At the DFT (PBE) level, orthorhombic lithium digermanate in Ccc2, orthorhombic shows a mean atomic volume of 13.2 Å^3/atom. At the DFT (PBE) level, rhombohedral Ga₄Al₃P₇ in R3m, rhombohedral (biaxially strained by +2% in the (0001) plane) shows a mean atomic volume of 21.5 Å^3/atom. According to PET-OMat-S (machine-learned potential), orthorhombic TiTaSiGe in Pmmm, orthorhombic (biaxially strained by +2.25% in the (001) plane) has a mean atomic volume of 16.2 Å^3/atom. At the PBE+D3(BJ) level, monoclinic WMoSe₄ in P2₁/m, monoclinic (-2.4% [100] uniaxial strain) shows a mean atomic volume of 20.1 Å^3/atom. At the PET-OMat-S (machine-learned potential) level, trigonal TiNbAlC in P-3m1, trigonal (-3% [0001] uniaxial strain) shows a mean atomic volume of 14.2 Å^3/atom. According to DFT (PBE), cubic Sn₃Sb₂ in Pn-3m, cubic has a mean atomic volume of 37.7 Å^3/atom. At the DFT (PBEsol) level, orthorhombic RuNiCuAl₃ in Amm2, orthorhombic shows a mean atomic volume of 12.7 Å^3/atom. At the DFT-LDA level, trigonal YAl₅N₆ in P3m1, trigonal shows a mean atomic volume of 11.3 Å^3/atom. At the PET-OMAD-S (machine-learned potential) level, hexagonal TaNbC₂ in P-6m2, hexagonal (biaxially strained by +2.4% in the (10-10) plane) shows a mean atomic volume of 11.5 Å^3/atom. At the SevenNet-l3i5 (machine-learned potential) level, cubic Cr₂CoTl in Fm-3m, cubic shows a mean atomic volume of 14.8 Å^3/atom. At the PET-OMat-S (machine-learned potential) level, rhombohedral LiY₃Pd₂Mg₂ in R-3m, rhombohedral shows a mean atomic volume of 23.9 Å^3/atom. According to MACE-MPA-0 (machine-learned potential), NbP in P-6m2 has a mean atomic volume of 15.5 Å^3/atom. According to CHGNet 0.3.0 (machine-learned potential), tetragonal Sr₂TiNbO₆ in P4/mmm, tetragonal has a mean atomic volume of 13.0 Å^3/atom. According to MACE-MPA-0 (machine-learned potential), trigonal Zr₂TiN₃ in P-3m1, trigonal (biaxially strained by -0.5% in the (0001) plane) has a mean atomic volume of 11.3 Å^3/atom. At the PET-MAD-S 1.6 (machine-learned potential) level, orthorhombic KCu₂TaSe₄ in Ama2, orthorhombic (biaxially strained by +2% in the (010) plane) shows a mean atomic volume of 26.8 Å^3/atom. Measurements on unstrained KCu2TaSe4 (Ama2) find a volume of 25.52 Å³/atom (diffraction). According to MACE-MPA-0 (machine-learned potential), trigonal magnesium orthosilicate in P-3m1, trigonal (+1% [0001] uniaxial strain) has a mean atomic volume of 10.9 Å^3/atom. Experimentally, unstrained Mg2SiO4 (Pnma) has a volume of 10.36 Å³/atom (295 K, diffraction).